Calculated properties

formula & space group & system & theory & remark & result & expt. \\
\hline
orthorhombic KV$_{4}$O$_{10}$ & Cmcm, orthorhombic & - & optB86b-vdW & in its own antiferromagnetic order & net magnetic moment 0.00 μB/atom & - \\
211 MAX phase Nb$_{2}$AlC & - & - & r²SCAN & without LO-TO splitting & highest zone-center phonon frequency 634 cm-1 & - \\
3C-SiC & F$\bar{4}$3m, cubic & - & r²SCAN & - & TO phonon at Γ 799 cm⁻¹ & zone-centre TO phonon = 793 cm⁻¹ (3C (zincblende), inelastic X-ray scattering) \\
orthorhombic Cu$_{3}$PS$_{4}$ & Pmn2$_{1}$, orthorhombic & - & BEEF-vdW & - & formation energy -0.27 eV/atom & - \\
orthorhombic LiEuPSe$_{4}$ & Ama2, orthorhombic & - & PBE+D3 & - & calculated band gap 0.07 eV & optical gap = 2.0 eV (at an unstated temperature) \\
monoclinic K$_{2}$WO$_{4}$ & C2/m, monoclinic & - & rev-vdW-DF2 & - & lattice constant a 12.371 Å; lattice constant b 6.089 Å; lattice constant c 7.543 Å; cell angle β 115.70 degrees & a = 12.39, b = 6.105, c = 7.56 Å (crystal structure determination, on the paper's own axes) \\
trigonal FeBr$_{2}$ & P$\bar{3}$m1, trigonal & - & vdW-DF-cx & - & formation energy -0.41 eV/atom & formation enthalpy = -59.5 kcal/mol, or -0.86 eV/atom (298 K) \\
monoclinic FePS$_{3}$ & C2/m, monoclinic & - & revPBE+D3 & D3 may have made this false; the highest polar mode's & TO phonon at Γ 566 cm⁻¹ & - \\
monoclinic Rb$_{5}$Li$_{6}$B$_{11}$O$_{22}$ & C2, monoclinic & - & GGA-PBEsol & - & volume 12.4 Å³/atom & volume = 12.34 Å³/atom (153 K, diffraction) \\
C15 HfZn$_{2}$ & Fd$\bar{3}$m, cubic & - & revPBE & - & volume 16.9 Å³/atom & volume = 16.34 Å³/atom (diffraction) \\
RbY(TeO3)2 & Pnma & on the r2SCAN structure & LC-ωPBE & - & calculated least direct gap 9.40 eV & - \\
InBr & Cmcm & - & r²SCAN+rVV10 & - & electronic permittivity 7.53 & electronic permittivity = 6.5 \\
K2NiF4-type Sr$_{2}$RuO$_{4}$ & - & - & MS2 & - & net magnetic moment 0.29 μB/atom & - \\
beta-FeSO$_{4}$ & - & - & B3LYP & - & lattice constant a 8.786 Å; lattice constant b 6.942 Å; lattice constant c 4.878 Å & a = 8.704, b = 6.801, c = 4.787 Å (293 K, diffraction, on the paper's own axes) \\
paramelaconite (Cu$_{4}$O$_{3}$) & - & - & r²SCAN0 & - & calculated band gap 3.75 eV & Cu4O3 (I41/amd): band gap = 1.5 eV (film, optical absorption) \\
B20 FeSi & - & - & AM05 & - & volume 10.6 Å³/atom & - \\